[r2SCAN] CsRb2BiF6 (space group R3): mean atomic volume = 23.3 Å3/atom
[HSE06] NbRu2 (space group I4/mmm), on the lattice of MoRu2: calculated electronic band gap = 0.00 eV
[HISS] Zr2PtS3Se3 (space group P3m1): calculated electronic band gap = 1.10 eV
[PET-OMat-S (machine-learned potential)] Mn2As3P5 (space group P1): ΔEf = -0.23 eV/atom
[HLE16] Ca4BiSe2I (space group I4/mmm): electron effective mass m* = 0.48 m_0
[CAM-B3LYP] Ca2Au2AsP (space group P3m1): mean atomic volume = 21.9 Å3/atom
[HSE06] LaInTe2 (space group R3m), ε_[11-20] = -1%, uniaxial: calculated minimum vertical band gap = 1.960 eV
[PBEsol] CsGeO6I (space group P312): ΔEf = -1.18 eV/atom
[r2SCAN] TaWRu6 (space group P4/mmm): crystal density = 14.10 g/cm³, average nearest-neighbor distance = 2.700 angstrom, lattice parameter a = 3.851 angstrom, unit-cell edge length c = 7.713 angstrom, average W-site bond length (12 nearest neighbors) = 2.703 angstrom
[HISS] Sr3Bi2Se6 (space group R-3m), ε_[1-100] = -0.5%, uniaxial: calculated electronic band gap = 1.47 eV
[HSE12] WFe3Si2 (space group P4/mmm): average DOS within approximately ±0.2 eV of the Fermi level = 0.237 states/eV per atom
[HSE06] stannite-type Cu2CdSiTe4, +2% (110) biaxial strain: calculated electronic band gap = 1.10 eV
[SG4] Ag2HgGeTe4 (space group I-4): ΔEf = -0.03 eV/atom
[PET-OMat-S (machine-learned potential)] ZnInAsSe (space group R3m): single-crystal elastic constant C44 = 21.39 GPa, isotropic Poisson ratio (VRH) = 0.290, polycrystalline longitudinal elastic wave velocity vl = 3.988 km/s, polycrystalline shear wave velocity = 2.168 km/s, ΘD (elastic) = 240.4 K
[PBEsol] Zn2Cd2Se3Te (space group Pm) (remark: doubtful: the gap is so narrow that the bands may be crossed or inverted): calculated minimum vertical band gap = 0.129 eV
[PET-OMAD-S (machine-learned potential)] AlGa3P2N2 (space group I4/mmm) (remark: doubtful: the cell and its end members may not have kept one structure): mixing energy relative to Ga2PN and Al2PN in the P4/mmm structure = -3.446 meV per atom
[HSE12] Zr4InAl (space group P-6m2): single-crystal elastic constant C33 = 201.5 GPa, single-crystal elastic constant C44 = 63.63 GPa, isotropic Poisson ratio (VRH) = 0.275, polycrystalline longitudinal elastic wave velocity vl = 5.326 km/s, polycrystalline shear wave velocity = 2.969 km/s, ΘD (elastic) = 354.5 K
[r²SCAN+SOC] HgZn4SSe4 (space group R3m), +0.5% biaxial strain in the (10-10) plane: calculated minimum vertical band gap = 0.552 eV
[rVV10] W2SeS2Te (space group P1) (remark: doubtful: it relaxed to a cell whose proportions differ from the given one's by over 8%): bulk modulus = 51 GPa
[LDA] BaRu (space group P63/mmc): calculated electronic band gap = 0.00 eV
[r2SCAN] YTaAs (space group I4/mmm): average DOS within approximately ±0.2 eV of the Fermi level = 0.562 states/eV per atom
[AM05] Sn2Ge4SiC (space group Fmm2): average DOS within approximately ±0.2 eV of the Fermi level = 0.049 states/eV per atom
[MS-PBEl] KRbO2 (space group Imm2): mean atomic volume = 22.5 Å3/atom
[HSE06] BeZn2SeTe2 (space group P63mc), keeping the BeZn2STe2 lattice: calculated minimum vertical band gap = 1.896 eV
[r2SCAN] ZnGePAs (space group R3m), pressure: 2 GPa: relative volume change = -2.645 %
[HSE06] Y3GaO6 (space group Cmc21), pressure: 12 GPa: calculated minimum vertical band gap = 5.897 eV [expt.: Y3GaO6 (Cmc21) at ambient pressure: band gap 5.49 eV (powder, UV-visible absorption)]
[PBEsol] bcc Mo: electron-phonon coupling constant λ = 0.427, 300 K electron mean free path = 12.78 nm [expt.: electron–phonon coupling constant 0.41 (bcc)]
[PBEsol] Sr2TaNbF14 (space group Pm), -1.5% (001) biaxial strain: softest optical mode frequency at q = 0 (negative if unstable) = 47.82 1/cm, ε∞ (isotropic average) = 2.580, static refractive index n(0) averaged over directions = 1.606
[revPBE0] Al6N2P3As (space group P3m1): mean atomic volume = 17.3 Å3/atom
[LDA] MgPt6Pd (space group Fm-3m): ΔEf = -0.34 eV/atom
[HSE06] GaAl3N3As (space group Cm), at 8 GPa: average DOS within approximately ±0.2 eV of the Fermi level = 0.026 states/eV per atom
[r2SCAN] Au2GeSb (space group R-3m): calculated electronic band gap = 0.00 eV